{"compound": "MgCd4S3Se2", "space_group": "Cm", "system": "Pb substituting for Cd (site 4 of 4), 1 in 16", "method": "GW (G0W0@r2SCAN)", "computed width of the largest electronic gap close to EF [eV]": 2.021, "computed energy of the lowest unoccupied state relative to the highest occupied state [eV]": 2.021}
{"compound": "η-UO3", "system": "O-site Se (SeO) (site 1 of 3), sublattice concentration 1/24", "observed": "undoped UO3 (phase not stated): band gap 2.3 eV", "method": "r2SCAN meta-GGA", "computed width of the largest electronic gap close to EF [eV]": 1.184, "computed energy of the lowest unoccupied state relative to the highest occupied state [eV]": 1.184}
{"compound": "ordered Na0.5Li0.5TaS2", "space_group": "#164", "method": "r2SCAN meta-GGA", "computed width of the largest electronic gap close to EF [eV]": 0.797, "computed energy of the lowest unoccupied state relative to the highest occupied state [eV]": 0.797}
{"compound": "RbScCr2O8", "space_group": "C2/m", "system": "neutral Sc vacancy, 48-atom cell", "method": "HSE06 hybrid DFT", "remark": "doubtful: the cell, or its vacuum, may be too small for this result", "computed width of the largest electronic gap close to EF [eV]": 2.274, "computed energy of the lowest unoccupied state relative to the highest occupied state [eV]": 0.401, "total magnetization of the cell [μB]": 1, "largest atomic spin magnetic moment [μB]": 0.143}
{"compound": "Be2Zn3Se5", "space_group": "R3m", "system": "neutral Be-on-Zn antisite (site 2 of 3), 40-atom cell", "method": "HSE06 hybrid DFT", "computed width of the largest electronic gap close to EF [eV]": 3.057, "computed energy of the lowest unoccupied state relative to the highest occupied state [eV]": 3.057}
{"compound": "Sn2InSbSe5", "space_group": "#4", "system": "Sn-site Bi (BiSn) (2-fold site), sublattice concentration 1/8", "method": "r2SCAN meta-GGA", "computed width of the largest electronic gap close to EF [eV]": 0.716, "computed energy of the lowest unoccupied state relative to the highest occupied state [eV]": 0.000}
{"compound": "stishovite (SiO2)", "system": "O-site H (HO), H doping level: 12.5%", "observed": "undoped SiO2 (P42/mnm): optical gap 8.75 eV (single crystal, 290 K, optical absorption threshold)", "method": "HSE06 hybrid DFT", "computed width of the largest electronic gap close to EF [eV]": 4.003, "computed energy of the lowest unoccupied state relative to the highest occupied state [eV]": 0.000}
{"compound": "scandium gallium aluminum nitride (ScGa3Al3N7)", "space_group": "#160", "system": "Ga-site Zn (ZnGa) (site 2 of 3), Zn doping level: 8.33%", "method": "HSE06 hybrid DFT", "computed width of the largest electronic gap close to EF [eV]": 2.348, "computed energy of the lowest unoccupied state relative to the highest occupied state [eV]": 0.000}
{"compound": "ordered Sc2Cd0.5Zn0.5O4", "space_group": "#216", "system": "neutral Sc monovacancy (VSc), calculated in a cell of 28 atoms", "method": "HSE06 hybrid DFT", "computed width of the largest electronic gap close to EF [eV]": 2.761, "computed energy of the lowest unoccupied state relative to the highest occupied state [eV]": 0.123, "total magnetization of the cell [μB]": 3, "largest atomic spin magnetic moment [μB]": 0.641}
{"compound": "Al2PAs", "space_group": "P1", "method": "AM05", "computed width of the largest electronic gap close to EF [eV]": 1.655, "computed energy of the lowest unoccupied state relative to the highest occupied state [eV]": 1.655}
{"compound": "wolframite-type ScNbO4", "space_group": "#13", "system": "Sc-site Y (YSc), sublattice concentration 1/4", "observed": "undoped ScNbO4 (monoclinic wolframite-type, P2/c): band gap 4.8 eV (powder, UV-vis diffuse reflectance)", "method": "DFT (PBEsol)", "computed width of the largest electronic gap close to EF [eV]": 3.555, "computed energy of the lowest unoccupied state relative to the highest occupied state [eV]": 3.555}
{"compound": "hafnium titanium platinum antimonide (HfTi2Pt4Sb4)", "space_group": "#121", "system": "Ti-site Zr (ZrTi), sublattice concentration 1/8", "method": "HSE06 hybrid DFT", "computed width of the largest electronic gap close to EF [eV]": 1.483, "computed energy of the lowest unoccupied state relative to the highest occupied state [eV]": 1.483}
{"compound": "sodium silver bismuth bromide (NaAg2BiBr6)", "space_group": "#146", "system": "neutral O in an interstitial position (O_i), calculated in a cell of 30 atoms", "method": "HSE06 hybrid DFT", "computed width of the largest electronic gap close to EF [eV]": 3.154, "computed energy of the lowest unoccupied state relative to the highest occupied state [eV]": 3.154}
{"compound": "β-GaSe", "space_group": "#194", "system": "Ga-site Li (LiGa), sublattice concentration 1/16", "observed": "undoped GaSe (P63/mmc): band gap 2.0 eV", "method": "DSH", "computed width of the largest electronic gap close to EF [eV]": 0.904}
{"compound": "magnesium vanadium oxide (Mg3V2O8)", "space_group": "#64", "observed": "optical gap 3.85 eV (fundamental absorption boundary, optical absorption)", "method": "HSE06 hybrid DFT", "computed width of the largest electronic gap close to EF [eV]": 5.102, "computed energy of the lowest unoccupied state relative to the highest occupied state [eV]": 5.102}
{"compound": "SrCaCu2F8", "space_group": "I-4", "system": "In substituting for Cu (site 2 of 2), 1 in 8", "method": "LDA+U", "computed width of the largest electronic gap close to EF [eV]": 1.321, "computed energy of the lowest unoccupied state relative to the highest occupied state [eV]": 0.441}
{"compound": "MgBiO3", "space_group": "R3", "method": "DD-r2SCANH", "computed width of the largest electronic gap close to EF [eV]": 2.533, "computed energy of the lowest unoccupied state relative to the highest occupied state [eV]": 2.533}
{"compound": "iridium nitride (IrN2)", "space_group": "#14", "system": "Ir-site Te (TeIr), sublattice concentration 1/16", "method": "mBEEF", "computed width of the largest electronic gap close to EF [eV]": 0.270, "computed energy of the lowest unoccupied state relative to the highest occupied state [eV]": 0.000}
{"compound": "YSeO3F", "space_group": "#14", "system": "Se-site S (SSe), sublattice concentration 1/4", "method": "HSE12", "computed width of the largest electronic gap close to EF [eV]": 6.011, "computed energy of the lowest unoccupied state relative to the highest occupied state [eV]": 6.011}
{"compound": "spinel Mg2GeO4", "system": "Ge-site Pt (PtGe), sublattice concentration 1/8", "observed": "Mg2GeO4 (spinel, Fd-3m): optical gap 5.1 eV (film, spectroscopic ellipsometry)", "method": "DFT-LDA", "computed width of the largest electronic gap close to EF [eV]": 1.369, "computed energy of the lowest unoccupied state relative to the highest occupied state [eV]": 0.000}
{"compound": "CdAl4Sb4S", "space_group": "#8", "system": "Sb-site P (PSb) (site 2 of 4), sublattice concentration 1/12", "method": "r2SCAN meta-GGA", "computed width of the largest electronic gap close to EF [eV]": 1.057, "computed energy of the lowest unoccupied state relative to the highest occupied state [eV]": 1.057}
{"compound": "rubidium rhenium bromide (Rb2ReBr6)", "space_group": "#225", "method": "DFT-LDA", "remark": "not the ground state", "computed width of the largest electronic gap close to EF [eV]": 0.508, "computed energy of the lowest unoccupied state relative to the highest occupied state [eV]": 0.508}
{"compound": "delafossite YCuO2", "space_group": "#166", "system": "O-site H (HO), sublattice concentration 1/14", "observed": "undoped YCuO2 (phase not stated): optical gap 3.5 eV", "method": "r2SCAN meta-GGA", "remark": "doubtful: the moment doesn't fit the electron count, so bands are partly filled on this k-mesh", "computed width of the largest electronic gap close to EF [eV]": 2.494, "computed energy of the lowest unoccupied state relative to the highest occupied state [eV]": 0.000}
{"compound": "Mg3Cd5S6Se2", "space_group": "Cm", "system": "neutral S vacancy (site 3 of 6), 32-atom cell", "method": "r2SCAN meta-GGA", "computed width of the largest electronic gap close to EF [eV]": 1.905, "computed energy of the lowest unoccupied state relative to the highest occupied state [eV]": 1.905}
{"compound": "CsB2TaO6", "space_group": "Pmn21", "system": "P substituting for O (site 1 of 4), 1 in 24", "method": "HSE06 hybrid DFT", "computed width of the largest electronic gap close to EF [eV]": 1.347, "computed energy of the lowest unoccupied state relative to the highest occupied state [eV]": 1.347, "total magnetization of the cell [μB]": 1, "largest atomic spin magnetic moment [μB]": 0.504}
{"compound": "Sn2TiO4", "space_group": "P42/mbc", "system": "C substituting for O (next to 1 Sn and 2 Ti), 1 in 16", "observed": "Sn2TiO4 (P42/mbc): optical gap 1.5 eV (roughly, the onset of the photovoltage, at an unstated temperature, by surface photovoltage spectroscopy, on a powder)", "method": "r2SCAN meta-GGA", "computed width of the largest electronic gap close to EF [eV]": 0.203, "computed energy of the lowest unoccupied state relative to the highest occupied state [eV]": 0.116}
{"compound": "ordered Mg0.5Cd0.5Te", "space_group": "#1", "system": "Cd-site Hg (HgCd) (site 1 of 2), sublattice concentration 1/8", "method": "DFT (PBEsol)", "computed width of the largest electronic gap close to EF [eV]": 1.327, "computed energy of the lowest unoccupied state relative to the highest occupied state [eV]": 1.327}
{"compound": "lead tin telluride (PbSn3Te4)", "space_group": "#65", "method": "HSE06 hybrid DFT", "computed width of the largest electronic gap close to EF [eV]": 0.306, "computed energy of the lowest unoccupied state relative to the highest occupied state [eV]": 0.306}
{"compound": "YCuPbS3", "space_group": "Pnma", "system": "Sb substituting for Pb, 1 in 8", "method": "DFT (PBEsol)", "remark": "doubtful: the cells may differ in a second way, such as a distortion that only some of them made, so their differences needn't come from the stated change", "computed width of the largest electronic gap close to EF [eV]": 0.687, "computed energy of the lowest unoccupied state relative to the highest occupied state [eV]": 0.228}
{"compound": "titanium tin oxide (Ti2SnO6)", "space_group": "#162", "system": "Ti-site Zr (ZrTi), sublattice concentration 1/6", "method": "PBE0", "computed width of the largest electronic gap close to EF [eV]": 4.233, "computed energy of the lowest unoccupied state relative to the highest occupied state [eV]": 4.233}
{"compound": "stannite Cu2HgGeS4", "space_group": "#121", "system": "Hg-site Ag (AgHg), sublattice concentration 1/4", "observed": "undoped Cu2HgGeS4 (high-temperature orthorhombic, Pmn21): band gap 1.6 eV", "method": "HSE06 hybrid DFT", "computed width of the largest electronic gap close to EF [eV]": 1.190, "computed energy of the lowest unoccupied state relative to the highest occupied state [eV]": 0.000}
{"compound": "In2GaSe2S", "space_group": "P3m1", "system": "neutral Se vacancy (site 3 of 4), 36-atom cell", "method": "HISS", "computed width of the largest electronic gap close to EF [eV]": 1.397, "computed energy of the lowest unoccupied state relative to the highest occupied state [eV]": 1.397}